Computed values

MACE-MPA-0 (machine-learned potential) run on SnPbS2 (R-3m) finished: atomic volume = 26.2 Å³/atom
PET-MAD-S 1.6 (machine-learned potential) run on bcc In finished: atomic volume = 26.4 Å³/atom [experimental value: In (I4/mmm): volume 26.02 Å³/atom (diffraction)]
PET-OMAD-S (machine-learned potential) run on HfWO5 (No. 31) finished: atomic volume = 14.1 Å³/atom
GFN1-xTB (tight binding) run on NbWS2Se2 (P3m1), -1.6% biaxial strain in the (0001) plane finished: atomic volume = 16.9 Å³/atom
rSCAN run on GaB3P4 (No. 215) finished: atomic volume = 13.6 Å³/atom
rigid-ion Morse (force field) run on MgZnO2 (No. 156), +0.5% biaxial strain parallel to (0001) finished: atomic volume = 11.9 Å³/atom
GFN1-xTB (tight binding) run on Al4PAs3 (No. 8) finished: atomic volume = 21.5 Å³/atom
LDA run on FePO4 (Cmcm), spins alternating (001) planes finished: atomic volume = 10.3 Å³/atom [experimental value: FePO4 (P3121): volume 13.94 Å³/atom (diffraction)]
PBEsol run on Ge3Si3N8 (No. 6), uniaxially strained by -1% along [001] finished: atomic volume = 11.5 Å³/atom
rVV10 run on GeBi3SbSe7 (No. 156) finished: atomic volume = 28.6 Å³/atom
PBE run on V2TaNbO8 (No. 71) finished: atomic volume = 11.2 Å³/atom
PET-OMAD-S (machine-learned potential) run on Hf3Ti2N5 (No. 166), uniaxially strained by +2% along [0001] finished: atomic volume = 10.6 Å³/atom
PBE+D3(BJ) run on Hf2ZrS5Se (No. 156), -0.75% biaxial strain parallel to (0001) finished: atomic volume = 21.8 Å³/atom
PBE+D3(BJ) run on Li2TiWF12 (R-3m), +1.5% biaxial strain in the (0001) plane finished: atomic volume = 16.2 Å³/atom
PBEsol run on hcp Pb finished: atomic volume = 30.0 Å³/atom [experimental value: volume 29.31 Å³/atom (diffraction)]
MACE-MPA-0+D3(BJ) (machine-learned potential) run on LuScTa2O8 (No. 3) finished: atomic volume = 12.1 Å³/atom
MACE-MPA-0 (machine-learned potential) run on MoAg (No. 166) finished: atomic volume = 16.5 Å³/atom
PBE+U run on Y2MnO4 (Cmce) finished: atomic volume = 13.8 Å³/atom
PBE run on In2Te5 (No. 87) finished: atomic volume = 36.7 Å³/atom [experimental value: In2Te5 (C2/c): volume 35.19 Å³/atom (diffraction)]
PET-OMAD-S (machine-learned potential) run on cubic SrTiO3 (Pm-3m), +0.8% biaxial strain in the (110) plane finished: atomic volume = 11.9 Å³/atom [experimental value: unstrained SrTiO3 (Pm-3m): volume 11.91 Å³/atom (diffraction)]
AM05 run on rock-salt YS (No. 225) finished: atomic volume = 20.4 Å³/atom [experimental value: volume 20.65 Å³/atom (diffraction)]
PET-MAD-S 1.6 (machine-learned potential) run on MoN (No. 186), under a pressure of 10 GPa, initially wurtzite-type finished: atomic volume = 11.3 Å³/atom
SevenNet-l3i5 (machine-learned potential) run on Ru2Ir (No. 71) finished: atomic volume = 14.1 Å³/atom
rev-vdW-DF2 run on W2Se3Te (P3m1), -3% uniaxial strain along [11-20] finished: atomic volume = 21.3 Å³/atom
LDA run on InBAl2As4 (No. 6) finished: atomic volume = 21.0 Å³/atom
PBE run on YCr4As2 (No. 58) finished: atomic volume = 14.9 Å³/atom
RPBE run on zinc-blende CuCl (F-43m), -1% uniaxial strain along [001] finished: atomic volume = 21.4 Å³/atom [experimental value: unstrained CuCl (F-43m): volume 19.90 Å³/atom (diffraction)]
AM05 run on Ru5Rh (P-3m1) finished: atomic volume = 13.4 Å³/atom
r2SCAN run on CdSiN2 (R3m), -1% biaxial strain in the (0001) plane finished: atomic volume = 12.0 Å³/atom
PET-OMat-S (machine-learned potential) run on CdCoO2 (R-3m), +1.2% biaxial strain in the (0001) plane finished: atomic volume = 11.8 Å³/atom
r2SCAN run on NbNiSi (No. 216) finished: atomic volume = 15.0 Å³/atom
PET-OMat-S (machine-learned potential) run on CuGaS2 (P4/mmm) finished: atomic volume = 16.0 Å³/atom [experimental value: CuGaS2 (I-42d): volume 18.72 Å³/atom (diffraction)]